## beta-cristobalite SiO2 in I-42d, +1.2% biaxial strain in the (100) plane
hybrid DFT (HSE06) results
lattice constant c: 7.424 Å
density: 2.088 g/cm³
mean distance to the nearest neighbour: 1.609 Å
shortest distance from O to its first shell of neighbours: 1.609 Å
longest distance from O to its first shell of neighbours: 1.611 Å
strain normal to the (100) plane: 0.365 %
measured: unstrained SiO2 (hexagonal): density 2650 kg/m³, or 2.65 g/cm³ (298 K); unstrained SiO2 (β-cristobalite, I-42d): a = 5.07, c = 7.17 Å

## WFe3Si2 in P4/mmm, at 3 GPa
vdW-DF2 results
density of states within about 0.2 eV of the Fermi level: 0.471 states/eV per atom

## YTaN2O in P4mm, #99, at 10 GPa
MACE-MPA-0 (machine-learned potential) results
bulk modulus: 155 GPa

## SnSSe in Pccm, #49
DFT (LDA) results
formation energy: -0.23 eV per atom

## Na2SrMnP2O8 in P-3m1, #164
HLE16 results
mean electron effective mass: 2.78 electron masses

## H6VO3F3 in R3m, #160
LDA+U results
largest spin moment on one atom: 1.839 μB

## Sc4PbAsTe2 in P2/m, #10
vdW-DF-cx results
formation energy: -1.07 eV per atom

## Mg2Sc6O in Fm-3m, #225, -1.5% biaxial strain in the (110) plane
HSE12s results
volume: 20.6 Å³ per atom

## Zr2Fe2GeSb in I-42d, #122, no spin
DFT (r2SCAN) results
calculated band gap: 0.00 eV

## UFe2Si2 in I4/mmm, #139, +1.5% biaxial strain in the (001) plane
TM results
density of states within about 0.2 eV of the Fermi level: 0.758 states/eV per atom
spin polarisation near the Fermi level: 35.15 %
largest spin moment on one atom: 1.665 μB

## In7Te in Fm-3m
DFT (r2SCAN) results
calculated band gap: 0.00 eV

## beta-lead(II) oxide
rev-vdW-DF2 results
volume: 19.6 Å³ per atom
measured: volume 19.30 Å³/atom (diffraction)

## C10H10Cl2HgN6O2 in P-1, #2, at 1.5 GPa
HSE06+D3(BJ) results
remark: doubtful
hole mass (harmonic mean over directions): 1.507 m_e

## C14H24Si2 in C2/m
r2SCAN+D3(BJ) results
remark: doubtful: the cell isn't fully relaxed
mean electron effective mass: 2.70 electron masses

## Pt2In in P63/mmc, #194, +2% biaxial strain in the (0001) plane, other dimensions held
MACE-MPA-0 (machine-learned potential) results
energy relative to the unstrained cell: 16.76 meV/atom
mean in-plane stress, positive in tension: 7.234 GPa

## HfTiSSe2Te in Pm, +2.25% shear strain between [001] and [010]
HSE06+D3(BJ) results
remark: doubtful: the cells may differ in a second way, such as a distortion that only some of them made, so their differences needn't come from the stated change
calculated band gap: 0.23 eV